DFT results

DFT-r2SCAN gives orthorhombic potassium sulfocyanide (No. 46) a volume of 22.0 Å³/atom. As measured, KSCN (Pbcm) has a volume of 20.93 Å³/atom (diffraction). DFT-r2SCAN gives tetragonal AuBaPb₃ (No. 129) a volume of 32.1 Å³/atom. r2SCAN+U gives rhombohedral calcium fluosilicate (No. 148) a volume of 13.5 Å³/atom. r2SCAN+rVV10 gives hexagonal B₂NdRh₃ (No. 191) a volume of 13.3 Å³/atom. As measured, it has a volume of 13.33 Å³/atom (diffraction). r2SCAN+rVV10 predicts that monoclinic BF₅K₂ (No. 12) (ISPIN = 1) has a volume of 15.7 Å³/atom. HSE06+D3 gives La3RuI3 (P21/m) a volume of 34.2 Å³/atom. Experimentally, La3RuI3 (P21/m) has a volume of 36.19 Å³/atom (293 K, diffraction). DFT-r2SCAN predicts that MgHgCd (I4mm) has a volume of 21.3 Å³/atom. r2SCAN+rVV10 predicts that NbO2I (Ama2) has a volume of 19.3 Å³/atom. r2SCAN+U gives WO3 (R3c) a volume of 13.4 Å³/atom. When WO3 (P21/c) is measured, the volume is 13.22 Å³/atom (diffraction). DFT-r2SCAN gives rhombohedral CsCu₂Si (No. 166) a volume of 24.3 Å³/atom. DFT-r2SCAN gives CoGa3 (P42/mnm) a volume of 15.3 Å³/atom. Experiment gives CoGa3 (P42/mnm) a volume of 15.33 Å³/atom (diffraction). r2SCAN+rVV10 gives cubic thallium(I) orthovanadate (No. 217) a volume of 18.5 Å³/atom. DFT-HSE06 gives α-silver aluminium oxide a volume of 11.0 Å³/atom. In the lab, AgAlO2 (P63/mmc) shows a volume of 11.09 Å³/atom (diffraction). r2SCAN+rVV10 gives hexagonal Ba₃O₉SnTa₂ (No. 176) a volume of 16.1 Å³/atom. DFT-r2SCAN predicts that fluorite-type PtAl2 (Fm-3m) has a volume of 17.1 Å³/atom. In the lab, it shows a volume of 17.20 Å³/atom (diffraction). DFT-r2SCAN predicts that rhombohedral PPb (No. 160) has a volume of 29.9 Å³/atom. r2SCAN+rVV10 predicts that CaGeO3 (C2/c) has a volume of 13.9 Å³/atom. Measurements on CaGeO3 (Pnma) find a volume of 10.32 Å³/atom (diffraction). r2SCAN+D4 gives GeWO4 (C2/c) a volume of 13.7 Å³/atom. r2SCAN+rVV10 gives rhombohedral NaSb₂Sn₂ (No. 166) a volume of 30.3 Å³/atom. DFT-r2SCAN predicts that orthorhombic Ge₂Li₇ (No. 65) has a volume of 15.0 Å³/atom. r2SCAN+rVV10 predicts that rhombohedral CdSn₅Te₆ (No. 160) has a volume of 32.8 Å³/atom. DFT-PBE gives hexagonal AsCuTe₂ (No. 186) a volume of 26.3 Å³/atom. DFT-r2SCAN gives rhombohedral LaLiO₆Ti₂ (No. 146) a volume of 11.4 Å³/atom. r2SCAN+D4 predicts that orthorhombic ClGeSb (No. 58) has a volume of 28.9 Å³/atom.